Compound, Symmetry, System, observed, Theory, Result
tetragonal AgI, -, -, "AgI (phase not stated): formation enthalpy = -61.84 kJ/mol, or -0.3205 eV/atom (298 K)", r²SCAN+rVV10, energy of formation -0.27 eV per atom
Li2Si2O5, "Pbcn, no. 60", -, Li2Si2O5 (phase not stated): density = 2.45 g/cm³ (single crystal), DFT (r2SCAN), density 2.51 g/cm³; energy above competing phases 2 meV/atom; cohesive energy 5.80 eV/atom
Ga2GeTe, "I-42d, no. 122", -, -, HSE06+D3, volume 25.6 Å³ per atom
PtSiS, "P213, no. 198", temperature: 300, -, r²SCAN+rVV10, lattice thermal conductivity in its best direction at 300 K by the Boltzmann equation in r2SCAN 45.03 W/(m K); mean lattice thermal conductivity with one isotope of each element at 300 K by the Boltzmann equation in r2SCAN 46.27 W/(m K); share of the heat-carrying phonons' scattering that is by four-phonon collisions at 300 K by the Boltzmann equation in r2SCAN 4.0 %; free path beyond which half of the heat is carried at 300 K by the Boltzmann equation in r2SCAN 268.4 nm; lattice thermal conductivity along a at 300 K by the Boltzmann equation in r2SCAN 45.03 W/(m K); lattice thermal conductivity along b at 300 K by the Boltzmann equation in r2SCAN 45.03 W/(m K)
Pd3Pb2S2, Pmmn, -, -, DFT (r2SCAN), volume 20.9 Å³ per atom
HfRhBi, "P63mc, no. 186", -, -, r²SCAN+rVV10, volume 21.2 Å³ per atom
Zr6Pt2Pb, I4/mcm, -, -, DFT (PBEsol), energy of formation -0.53 eV per atom
AlVWO6, "P42nm, no. 102", "double counting: following, bands: r2scan, kelvin: 600, wavelength: 633", -, "r²SCAN+DMFT at 600 K with no U on the anions, paramagnetic, at long wavelengths", long-wave refractive index by DMFT 2.44
Hf4O5N2, "I4cm, no. 108", -, -, DFT (r2SCAN), shear modulus 125 GPa; Young's modulus 319 GPa
TaNi2Te2, "P-3m1, no. 164", -, -, "r²SCAN, with independent particles", film's extinction coefficient k at 365 nm 1.98; film's refractive index n at 365 nm 2.94
YRe2AlC (112) surface, "Cmcm, no. 63", -, -, DFT (r2SCAN), surface energy 1.90 J/m²
ordered HfGe0.5Si0.5Te, "P-4m2, no. 115", -, -, DFT (r2SCAN), resistivity at 300 K of a square wire 8 nm wide in r2SCAN 32.8 μΩ cm
WBe2, "I4/mmm, no. 139", -, -, DFT (r2SCAN), volume 10.8 Å³ per atom
AlWO4, "C2/m, no. 12", -, volume = 9.78 Å³/atom (diffraction), r²SCAN+U, volume 9.9 Å³ per atom
La3Si6N11, P4bm, -, -, "r²SCAN, quasi-harmonic to first order", mean linear thermal expansion at 300 K by r2SCAN 3.2 10⁻⁶/K; mean linear thermal expansion from 300 to 1000 K by r2SCAN 4.5 10⁻⁶/K; mean Grüneisen parameter at 300 K by r2SCAN 0.74; thermal pressure coefficient at 300 K by r2SCAN 1.53 MPa/K
Mg2TaN3, C2/m, -, -, "Meep, on r²SCAN with the gap of HSE06", wire-grid extinction ratio at 193 nm 26.7 dB; wire-grid transmittance at 193 nm 31 %
NbSeBr3 (101) surface, "P2/c, no. 13", -, -, r²SCAN+rVV10, surface energy 0.23 J/m²
CuAu-ordered Ga0.5Al0.5N, -, "temperature: 300, grain: 20", -, DFT (r2SCAN), lattice thermal conductivity in its best direction at 300 K by the Boltzmann equation in r2SCAN 158.41 W/(m K); mean lattice thermal conductivity with one isotope of each element at 300 K by the Boltzmann equation in r2SCAN 154.72 W/(m K); share of the heat-carrying phonons' scattering that is by four-phonon collisions at 300 K by the Boltzmann equation in r2SCAN 2.1 %; free path beyond which half of the heat is carried at 300 K by the Boltzmann equation in r2SCAN 326.1 nm; lattice thermal conductivity along a at 300 K by the Boltzmann equation in r2SCAN 158.41 W/(m K); lattice thermal conductivity along b at 300 K by the Boltzmann equation in r2SCAN 158.41 W/(m K)
wurtzite AlN, -, -, "formation enthalpy = -76.1 kcal/mol, or -1.65 eV/atom (298 K, dissociation pressure)", hybrid DFT (HSE06), energy of formation -1.51 eV per atom
CeHf7O16 (010) surface, "P1, no. 1", -, -, DFT (r2SCAN), surface energy 1.30 J/m²
CaGa2Te2S2, "R-3m, no. 166", -, -, HSE06+D3, calculated band gap 2.18 eV
PbSb2O6-type CaSb2O6 (11-22) surface, -, -, -, DFT (r2SCAN), surface energy 1.17 J/m²
V11ReSi4, P-42m, -, -, DFT (r2SCAN), calculated band gap 0.00 eV
Pt2Si (100) surface, "Fm-3m, no. 225", -, Pt2Si (I4/mmm): work function = 5.6 eV (approximate mid-value of reported values), DFT (r2SCAN), work function 5.04 eV
ordered Cs2Ga0.5Al0.5Bi2 (110) surface, "P21/m, no. 11", -, -, DFT (r2SCAN), surface energy 0.16 J/m²
K5MnZrNbO5F6, "P-421m, no. 113", -, -, "PBEsol+U, of the electrons alone, at long wavelengths", refractive index 1.787; birefringence 0.239
wolframite-type ScTaO4, P2/c, -, -, Boltzmann equation in r²SCAN, "share of the lattice thermal conductivity that is tunnelling between modes at 300 K by the Boltzmann equation in r2SCAN 4.09 %; ratio of the best direction's lattice thermal conductivity to the worst's at 300 K by the Boltzmann equation in r2SCAN 1.77; lattice thermal conductivity in its worst direction at 300 K by the Boltzmann equation in r2SCAN 6.74 W/(m K); mean width of the phonons, as a share of their frequency, at 300 K by the Boltzmann equation in r2SCAN 1.58 %; mean lattice thermal conductivity in r2SCAN at 300 K 9.4 W/(m K)"
LiFe3AlSi3N8, P-4, -, -, DFT (r2SCAN), energy of formation -0.84 eV per atom
V2SiO4, "Imma, no. 74", -, -, r²SCAN+U, calculated least direct gap 2.27 eV
InS, "P63/mmc, no. 194", -, -, DFT (r2SCAN), electronic permittivity by r2SCAN 6.31
BaSrPH (110) surface, "P21/c, no. 14", -, -, r²SCAN+rVV10, surface energy 0.64 J/m²
GeSe2, "I-42d, no. 122", -, -, "r²SCAN with the gap of HSE06, with independent particles", film's extinction coefficient k at 532 nm 0.00; film's refractive index n at 532 nm 2.88